| crystal | space group | system | theory | remark | result | lab value |
|---|---|---|---|---|---|---|
| tetragonal BaGa4Al3 | P4/mmm | Hg replacing Al (8-fold site), 1 out of 12 | GGA-PBEsol | - | density of states within about 0.4 eV of the Fermi energy 0.298 states/eV per atom | - |
| tetragonal MgLa2Ga2 | P4/mbm | Zn replacing Ga, 1 out of 12 | HSE | - | density of states within about 0.4 eV of the Fermi energy 0.856 states/eV per atom | - |
| Cu2Sb-type MnAlGe | P4/nmm | Co substituting for Al, 12.5% Co | r2SCAN+rVV10 | - | density of states within about 0.4 eV of the Fermi energy 0.353 states/eV per atom; spin polarisation near the Fermi level 16.10 %; total spin magnetic moment of the cell 19.92 Bohr magnetons; largest on-site spin moment 2.583 Bohr magnetons | - |
| tetragonal Pt3Ag5 | P4/mmm | neutral Ag vacancy defect (site 1 of 3), 32-site supercell | TM | doubtful | density of states within about 0.4 eV of the Fermi energy 0.739 states/eV per atom | - |
| tetragonal Ca2Au4Zn3Sn | P-4m2 | - | r2SCAN+SOC | - | density of states within about 0.4 eV of the Fermi energy 0.365 states/eV per atom | - |
| tetragonal WGe2 | I4/mmm | - | DFT-LDA | - | density of states within about 0.4 eV of the Fermi energy 0.267 states/eV per atom | - |
| V2AlN | R-3m | - | HSE | - | density of states within about 0.4 eV of the Fermi energy 0.638 states/eV per atom | - |
| RuCu3Al8 | Pm-3m | Zn substituting for Cu, 1 in 6 | GGA-PBEsol | - | density of states within about 0.4 eV of the Fermi energy 0.404 states/eV per atom | - |
| orthorhombic Hf4FeCu3 | Pmmm | Pd replacing Cu (next to 4 Cu, 2 Fe and 8 Hf), 1 out of 12 | r2SCAN+SOC | doubtful: the cells may differ in a second way, such as a distortion that only some of them made, so their differences needn't come from the stated change | density of states within about 0.4 eV of the Fermi energy 0.713 states/eV per atom | - |
| TiPtAl5 | P4/mmm | neutral Al vacancy (11-fold site), 28-atom cell | TM | - | density of states within about 0.4 eV of the Fermi energy 0.451 states/eV per atom | - |
| monoclinic PdAu | C2/m | neutral Au on the Pd site, 36-site supercell | HSE | doubtful: the average over energy may be far from the value at the Fermi level itself, and can even change the other way | density of states within about 0.4 eV of the Fermi energy 0.408 states/eV per atom | - |
| hexagonal BaFeO3 | - | Y replacing Ba (site 2 of 2), 1 out of 6 | HSE | - | density of states within about 0.4 eV of the Fermi energy 0.001 states/eV per atom; total spin magnetic moment of the cell 21 Bohr magnetons; largest on-site spin moment 4.066 Bohr magnetons | - |
| triclinic Ta3Nb2TiC6 | P1 | neutral Ta vacancy defect (site 2 of 3), 24-site supercell | HSE | - | density of states within about 0.4 eV of the Fermi energy 0.217 states/eV per atom | - |
| Ta2N | P-31m | S substituting for N (site 2 of 2), 1 in 9 | AM05 | - | density of states within about 0.4 eV of the Fermi energy 0.432 states/eV per atom | - |
| tetragonal LaScTiIr2 | I-4m2 | Zr replacing Sc, 1 out of 5 | AM05 | doubtful: the average over energy may be far from the value at the Fermi level itself, and can even change the other way | density of states within about 0.4 eV of the Fermi energy 0.914 states/eV per atom | - |
| tetragonal La5Cu2Bi | I4/mcm | - | GGA-PBEsol | - | density of states within about 0.4 eV of the Fermi energy 1.276 states/eV per atom | - |
| fcc Ir | Fm-3m | Ge substituting for Ir, 1 in 27 | vdW-DF-cx | - | density of states within about 0.4 eV of the Fermi energy 0.941 states/eV per atom | - |
| orthorhombic Sr2Ni4Ga3Sn | C222 | Tl replacing Ga (4-fold site), 1 out of 9 | r²SCAN | - | density of states within about 0.4 eV of the Fermi energy 0.566 states/eV per atom | - |
| tetragonal Zr8CN7 | P4/mmm | neutral Zr vacancy defect (site 2 of 4), 32-site supercell | HSEsol | - | density of states within about 0.4 eV of the Fermi energy 0.221 states/eV per atom | - |
| orthorhombic Ta3Co5 | Cmmm | - | HSE | - | density of states within about 0.4 eV of the Fermi energy 0.438 states/eV per atom | - |
| tetragonal CaHf3Pd12 | P4/mmm | Y replacing Hf (site 1 of 2), 1 out of 6 | optPBE-vdW | - | density of states within about 0.4 eV of the Fermi energy 0.387 states/eV per atom | - |
| Zr2Sn | P63/mmc | Mo substituting for Zr (11-fold site), 1 in 24 | DFT-LDA | - | density of states within about 0.4 eV of the Fermi energy 0.753 states/eV per atom | - |
| trigonal VPt3S8 | P-3m1 | Ta replacing Pt (site 1 of 2), 1 out of 9 | rVV10 | - | density of states within about 0.4 eV of the Fermi energy 0.465 states/eV per atom; spin polarisation near the Fermi level 45.28 %; total spin magnetic moment of the cell 3.768 Bohr magnetons; largest on-site spin moment 1.229 Bohr magnetons | - |
| orthorhombic Mo3ReSe8 | Imm2 | As replacing Se (site 4 of 4), 1 out of 16 | rVV10 | - | density of states within about 0.4 eV of the Fermi energy 0.249 states/eV per atom | - |
| hexagonal MgYIn | P-62m | Zn replacing Mg, 11.1% Zn substitution | GGA-PBEsol | - | density of states within about 0.4 eV of the Fermi energy 0.339 states/eV per atom | - |
| tetragonal CaMg2Y3 | P4/mmm | Cd replacing Mg, 1 out of 8 | GGA-PBEsol | - | density of states within about 0.4 eV of the Fermi energy 1.170 states/eV per atom | - |
| tetragonal Sr3Pt4Zn4 | I-42m | neutral Sr vacancy defect, 33-site supercell | HSE | - | density of states within about 0.4 eV of the Fermi energy 0.301 states/eV per atom | - |
| Au5Cu | P-62m | neutral Au vacancy (next to 10 Au and 2 Cu), 36-atom cell | HSEsol | - | density of states within about 0.4 eV of the Fermi energy 0.278 states/eV per atom | - |
| Mn2Fe2Co | I4/mmm | Re substituting for Mn, 1 in 10 | GGA-PBEsol | - | density of states within about 0.4 eV of the Fermi energy 1.138 states/eV per atom; spin polarisation near the Fermi level 14.85 %; total spin magnetic moment of the cell 43.72 Bohr magnetons; largest on-site spin moment 2.580 Bohr magnetons | - |
| rhombohedral Co4NiCu3 | R-3m | - | BLYP | - | density of states within about 0.4 eV of the Fermi energy 1.115 states/eV per atom; spin polarisation near the Fermi level -66.31 %; largest on-site spin moment 1.563 Bohr magnetons | - |
| tetragonal VMoO5 | P4/n | - | DFT-LDA | - | density of states within about 0.4 eV of the Fermi energy 0.317 states/eV per atom; largest on-site spin moment 0.000 Bohr magnetons | ordered moment 0.41 μB (for V, 2 K, neutron powder diffraction) |
| MnPt2Cu5 | Pbam | neutral Mn vacancy, 32-atom cell | r2SCAN+rVV10 | - | density of states within about 0.4 eV of the Fermi energy 0.342 states/eV per atom; spin polarisation near the Fermi level 0.20 %; total spin magnetic moment of the cell 4.786 Bohr magnetons; largest on-site spin moment 4.102 Bohr magnetons | - |